MgAl2Ge2 (P-3m1): calculated and measured properties

### Lattice constant a
| source | value | notes |
|---|---|---|
| GGA-PBEsol | 4.095 Å | calculated |
| r²SCAN | 4.093 Å | calculated |
| measured | 4.117 Å | X-ray powder diffraction |

### Lattice constant c
| source | value | notes |
|---|---|---|
| r²SCAN | 6.77 Å | calculated |
| GGA-PBEsol | 6.712 Å | calculated |
| measured | 6.787 Å | X-ray powder diffraction |